We ran GGA-PBEsol on Mg₂Pd₃In (#166) and found that its mean atomic volume is 17.8 Å3/atom. When BaIrRhB2 (F222) is calculated with HSE06 hybrid DFT, the mean atomic volume is 17.5 Å3/atom. When HgZn4Te5 (R3m) (+1.5% uniaxial strain along [1-100]) is calculated with r2SCAN+D4, the mean atomic volume is 29.7 Å3/atom. When SrZnO2 (R-3m) is calculated with HSE06 hybrid DFT, the mean atomic volume is 19.0 Å3/atom. Experimentally, SrZnO2 (Pnma) has a volume of 13.90 Å³/atom (diffraction). When CdSnSe2 (P4/mmm) is calculated with HSE06 hybrid DFT, the mean atomic volume is 25.0 Å3/atom. We ran MACE-MPA-0 (machine-learned potential) on La6Sb3SeS2 (C2/m) and found that its mean atomic volume is 31.0 Å3/atom. When zinc-blende HgSe (F-43m) is calculated with r2SCAN+rVV10+SOC, the mean atomic volume is 28.7 Å3/atom. In experiments on it, the volume is 28.07 Å³/atom (diffraction). We ran GGA-PBEsol on Cs₂Na₂SeTe (#99) and found that its mean atomic volume is 35.9 Å3/atom.